MnTl2Cl5Br (space group I4mm, no. 107) by SCAN+rVV10 → calculated bandgap energy 1.16 eV
Al7As3Sb4 (space group R3m) by r2SCAN0+SOC → calculated bandgap energy 1.78 eV
Ta2NbSb (space group Ama2) by PBEsol → calculated bandgap energy 0.00 eV
scheelite-type VYO4, -2% uniaxial strain along [001] by PBE0 → calculated bandgap energy 5.13 eV; vs expt.: unstrained VYO4 (zircon, I41/amd): band gap = 3.8 eV (single crystal, optical absorption and reflectance)
CuRhIrTi (space group F-43m, no. 216) by vdW-DF2 → calculated bandgap energy 0.00 eV
GaAg2Sr (space group R-3m, no. 166), +1.6% uniaxial strain along [1-100] by BLYP → calculated bandgap energy 0.00 eV
MnTe (space group Cmc21, no. 36) by GAM → calculated bandgap energy 1.78 eV; vs expt.: MnTe (NiAs type, P63/mmc): band gap = 1.27 eV
SnCa2O4 (space group Pbam, no. 55), at 9 GPa by RS-DDH → calculated bandgap energy 5.68 eV; vs expt.: SnCa2O4 (Pbam) at ambient pressure: band gap = 5.05 eV
Hg6MgS2Se5 (space group R3m) by r2SCAN+rVV10 → calculated bandgap energy 0.00 eV
Cu2BaTe2 (space group P-3m1, no. 164) by HSE06 → calculated bandgap energy 1.51 eV
TaAlPbSrO6 (space group F-43m, no. 216) by PBEsol → calculated bandgap energy 3.39 eV
Al2B4As3P3 (space group Cm, no. 8) by HSE06 → calculated bandgap energy 0.66 eV
CuPt-ordered GaAlAs2 (space group R3m), +0.75% biaxial strain in the (0001) plane by evGW0@r2SCAN → calculated bandgap energy 1.82 eV
AsSeBr (space group R3m, no. 160) by PBEsol+D3(BJ) → calculated bandgap energy 0.96 eV
InB3N4 (space group Cm, no. 8), -0.5% biaxial strain in the (001) plane by HSE06 → calculated bandgap energy 1.80 eV
MgPbSe2 (space group R3m, no. 160) by GLLB-SC → calculated bandgap energy 2.73 eV
PtRuTiHfSb2 (space group Cc, no. 9) by optB88-vdW → calculated bandgap energy 1.00 eV
AuLa2 (space group R-3m, no. 166) by LDA → calculated bandgap energy 0.00 eV
SiO2 (space group C2), -1.6% biaxial strain in the (010) plane by HSE06 → calculated bandgap energy 7.56 eV; vs expt.: unstrained SiO2 (amorphous, fused silica): band gap = 9.0 eV (298 K)
SrAu4In (space group F-43m) by rSCAN → calculated bandgap energy 0.00 eV
Al3Ag2Sr (space group P6/mmm, no. 191) by HISS → calculated bandgap energy 0.00 eV
Zn3Cd3SeTe5 (space group P3m1, no. 156) by r2SCANh → calculated bandgap energy 1.28 eV
In2Te3 (space group P21/m, no. 11), on the lattice of Sc2Te3 by HSE06 → calculated bandgap energy 0.37 eV; vs expt.: unstrained In2Te3 (F-43m): band gap = 1.0 eV (298 K)
Mg2GeO4 (space group Imma, no. 74) by HISS+SOC → calculated bandgap energy 5.99 eV; vs expt.: Mg2GeO4 (spinel, Fd-3m): optical gap = 5.1 eV (film, spectroscopic ellipsometry)
zinc-blende CdS, +2% uniaxial strain along [001] by r2SCAN+D3(BJ) → calculated bandgap energy 1.51 eV; vs expt.: unstrained CdS (sphalerite, F-43m): band gap = 2.4 eV
Cu4Ti3Ge2 (space group P-62m, no. 189) by LDA → calculated bandgap energy 0.00 eV
CdLiRbTe2 (space group I-4m2, no. 119) by HSE06 → calculated bandgap energy 2.24 eV
BaGeS2 (space group Pm, no. 6) by DD-PBE0+SOC → calculated bandgap energy 1.74 eV
IrV4 (space group C2/m, no. 12) by HSE06 → calculated bandgap energy 0.00 eV
SnO2 (space group P-3m1, no. 164) by r2SCAN+D3(BJ) → calculated bandgap energy 2.62 eV; vs expt.: SnO2 (phase not stated): band gap = 3.5 eV (approximate value, undoped n-type)
BaCa3S4 (space group P4/mmm), at 2 GPa by r2SCAN+SOC → calculated bandgap energy 2.32 eV
Au9Pt2Ni (space group C2/m, no. 12), +1.5% biaxial strain in the (001) plane by HSE06 → calculated bandgap energy 0.00 eV